Task: estimate the PBE result for InAl<sub>5</sub>As<sub>6</sub> (space group P3m1).
Answer: theoretical widest gap near the Fermi level 1.001 eV and theoretical gap between filled and empty levels 1.001 eV

Task: estimate the PBE result for substitutional indium on the cadmium site in wurtzite CdS (space group P6<sub>3</sub>mc) (-0.8% biaxial strain in the (0001) plane, 1/18 doping).
Answer: theoretical widest gap near the Fermi level 0.963 eV and theoretical gap between filled and empty levels 0.000 eV
As measured, undoped CdS (greenockite, P63mc) has a band gap of 2.4 eV.

Task: estimate the PBE0 result for a neutral N vacancy (next to 1 Ga) in Sr6AlGaN6 (space group P-6) (28-atom cell).
Answer: theoretical widest gap near the Fermi level 1.214 eV and theoretical gap between filled and empty levels 0.000 eV

Task: estimate the LDA result for cotunnite-type SnCl2 (space group Pnma).
Answer: theoretical widest gap near the Fermi level 2.936 eV and theoretical gap between filled and empty levels 2.936 eV
As measured, it has a band gap of 3.9 eV.

Task: estimate the HSE06@PBE result for a neutral tin antisite on the silicon site (next to 4 Si) in SnSi<sub>7</sub> (space group P-43m) (simulation box of 32 atoms).
Answer: theoretical widest gap near the Fermi level 0.701 eV and theoretical gap between filled and empty levels 0.701 eV

Q: What does LDA give for neutral interstitial indium in InAlSb<sub>2</sub> (space group P3m1) (simulation box of 36 atoms)?
A: The theoretical widest gap near the Fermi level is 0.363 eV and the theoretical gap between filled and empty levels is 0.000 eV.

Task: estimate the HSE06 result for Al4Se3S (space group P3m1).
Answer: theoretical widest gap near the Fermi level 1.863 eV and theoretical gap between filled and empty levels 1.863 eV

Task: estimate the r2SCAN+rVV10 result for a neutral tellurium monovacancy (next to 3 Ge and 3 Sb) in Ge<sub>2</sub>SbAlTe<sub>5</sub> (space group P3m1) (simulation box of 36 atoms).
Answer: theoretical widest gap near the Fermi level 0.269 eV and theoretical gap between filled and empty levels 0.000 eV

Q: What does PBEsol give for substitutional antimony on the bismuth site in half-Heusler ZrCoBi (1-in-8 replacement)?
A: The theoretical widest gap near the Fermi level is 0.986 eV and the theoretical gap between filled and empty levels is 0.986 eV.

Task: estimate the PBE0@PBE result for a neutral O vacancy (next to 3 Al and 1 Zn) in MgZnAl4O8 (space group F-43m) (28-atom cell).
Answer: theoretical widest gap near the Fermi level 4.395 eV and theoretical gap between filled and empty levels 4.395 eV

Q: What does r2SCANh give for GeC3O8 (space group C2)?
A: The theoretical widest gap near the Fermi level is 6.014 eV and the theoretical gap between filled and empty levels is 6.014 eV.

Q: What does RPBE give for a neutral sulfur monovacancy in CdHgSSe (space group R3m) (simulation box of 28 atoms)?
A: The theoretical widest gap near the Fermi level is 0.907 eV and the theoretical gap between filled and empty levels is 0.907 eV.

Task: estimate the PBE+rVV10L result for Mo<sub>2</sub>S<sub>3</sub>Se (space group Pmn2<sub>1</sub>).
Answer: theoretical widest gap near the Fermi level 0.737 eV and theoretical gap between filled and empty levels 0.737 eV
Experiment gives Mo2S3Se (alloy, P63/mmc) an optical gap of 1.79 eV (1 layer, photoluminescence).

Task: estimate the rev-vdW-DF2 result for a neutral boron monovacancy (site 2 of 2) in BN (space group P-6m2) (simulation box of 36 atoms) (remark: doubtful: the moment doesn't fit the electron count, so bands are partly filled on this k-mesh).
Answer: theoretical widest gap near the Fermi level 3.210 eV and theoretical gap between filled and empty levels 0.000 eV
Experimentally, undoped BN (P-6m2) has an optical gap of 6.04 eV (deep-UV cryogenic micro-photoluminescence of the exciton).

Task: estimate the HSE06@PBE result for a neutral silicon antisite on the germanium site in GeSiO<sub>4</sub> (space group P2<sub>1</sub>) (simulation box of 24 atoms).
Answer: theoretical widest gap near the Fermi level 6.385 eV and theoretical gap between filled and empty levels 6.385 eV

Q: What does PBEsol give for a neutral oxygen monovacancy (site 4 of 4) in Na<sub>6</sub>SnWO<sub>8</sub> (space group P2) (simulation box of 32 atoms)?
A: The theoretical widest gap near the Fermi level is 1.740 eV and the theoretical gap between filled and empty levels is 1.740 eV.

Q: What does r2SCAN give for Mg6CdO7 (space group R-3m)?
A: The theoretical widest gap near the Fermi level is 3.186 eV and the theoretical gap between filled and empty levels is 3.186 eV.

Q: What does PBE0 give for a neutral zirconium monovacancy (site 2 of 2) in Zr<sub>2</sub>GeSiO<sub>8</sub> (space group Cmm2) (simulation box of 24 atoms) (remark: doubtful: the moment doesn't fit the electron count, so bands are partly filled on this k-mesh)?
A: The theoretical widest gap near the Fermi level is 1.867 eV, the theoretical gap between filled and empty levels is 0.000 eV, the net spin moment of the cell is 1 μB and the largest spin moment on one atom is 0.686 μB.

Task: estimate the HSE06@PBE result for neutral interstitial fluorine in CaSrF<sub>4</sub> (space group R-3m) (simulation box of 24 atoms).
Answer: theoretical widest gap near the Fermi level 6.565 eV, theoretical gap between filled and empty levels 2.558 eV, net spin moment of the cell 1 μB and largest spin moment on one atom 0.422 μB

Q: What does PBEsol0 give for Al<sub>3</sub>GaO<sub>6</sub> (space group R3)?
A: The theoretical widest gap near the Fermi level is 7.516 eV and the theoretical gap between filled and empty levels is 7.516 eV.
Experiment gives Al3GaO6 (alloy, R-3c) a band gap of 7.88 eV (film, XPS energy-loss onset).

Q: What does HSE06 give for a neutral selenium antisite on the molybdenum site (next to 6 Se) in MoSeTe (space group P-6m2) (simulation box of 24 atoms)?
A: The theoretical widest gap near the Fermi level is 0.487 eV, the theoretical gap between filled and empty levels is 0.247 eV and the largest spin moment on one atom is 0.017 μB.

Task: estimate the PBE0@PBE result for a neutral hydrogen interstitial in alpha-cristobalite SiO<sub>2</sub> (space group P4<sub>1</sub>2<sub>1</sub>2) (simulation box of 24 atoms).
Answer: theoretical widest gap near the Fermi level 5.941 eV, theoretical gap between filled and empty levels 5.941 eV, net spin moment of the cell 1 μB and largest spin moment on one atom 0.263 μB
When undoped SiO2 (hexagonal, P3121) is measured, the band gap is 8.9 eV (direct).

Task: estimate the PBE result for substitutional zinc on the gallium site in In<sub>2</sub>GaAlO<sub>6</sub> (space group P-6m2) (1-in-4 replacement).
Answer: theoretical widest gap near the Fermi level 1.900 eV and theoretical gap between filled and empty levels 0.000 eV

Task: estimate the HSE06 result for substitutional carbon on the nitrogen site (next to 1 Al and 3 Sc) in ScAlN<sub>2</sub> (space group P3m1) (1-in-18 replacement).
Answer: theoretical widest gap near the Fermi level 3.111 eV, theoretical gap between filled and empty levels 0.000 eV, net spin moment of the cell 1 μB and largest spin moment on one atom 0.446 μB

Task: estimate the r2SCAN result for W<sub>3</sub>MoSe<sub>6</sub>Te<sub>2</sub> (space group Pmm2).
Answer: theoretical widest gap near the Fermi level 0.882 eV and theoretical gap between filled and empty levels 0.882 eV

Task: estimate the LAK result for substitutional tellurium on the arsenic site in trigonal Mg<sub>3</sub>As<sub>2</sub> (1-in-12 replacement).
Answer: theoretical widest gap near the Fermi level 1.542 eV and theoretical gap between filled and empty levels 0.000 eV
Experiment gives undoped Mg3As2 (cubic, Ia-3) a band gap of 2.6 eV.

Q: What does HSEsol give for a neutral phosphorus antisite on the aluminum site (site 2 of 4) in GaAl<sub>4</sub>P<sub>5</sub> (space group Cm) (simulation box of 30 atoms)?
A: The theoretical widest gap near the Fermi level is 1.126 eV and the theoretical gap between filled and empty levels is 0.264 eV.

Q: What does LDA give for substitutional nitrogen on the oxygen site (site 2 of 2) in HfZrGe<sub>2</sub>O<sub>8</sub> (space group I-4) (1-in-16 replacement)?
A: The theoretical widest gap near the Fermi level is 2.679 eV and the theoretical gap between filled and empty levels is 0.599 eV.

Q: What does r2SCAN give for substitutional phosphorus on the sulfur site in alpha-GeS (1-in-16 replacement)?
A: The theoretical widest gap near the Fermi level is 1.103 eV and the theoretical gap between filled and empty levels is 0.000 eV.
In the lab, undoped GeS (Pnma) shows a band gap of 1.6 eV.

Q: What does SCAN give for substitutional tungsten on the tantalum site (7-fold site) in Ta<sub>3</sub>NbO<sub>10</sub> (space group Pmm2) (1-in-6 replacement)?
A: The theoretical widest gap near the Fermi level is 1.953 eV and the theoretical gap between filled and empty levels is 0.000 eV.

Task: estimate the PBE0@PBE result for substitutional arsenic on the sulfur site (site 2 of 2) in Ca<sub>2</sub>HfZrS<sub>6</sub> (space group R3) (1-in-18 replacement) (remark: doubtful).
Answer: theoretical widest gap near the Fermi level 1.696 eV

Q: What does PBE0 give for a neutral copper interstitial in W<sub>2</sub>S<sub>3</sub>Te (space group P3m1) (simulation box of 24 atoms) (remark: doubtful: the moment doesn't fit the electron count, so bands are partly filled on this k-mesh)?
A: The theoretical widest gap near the Fermi level is 0.492 eV, the theoretical gap between filled and empty levels is 0.000 eV, the net spin moment of the cell is 0.500 μB and the largest spin moment on one atom is 0.082 μB.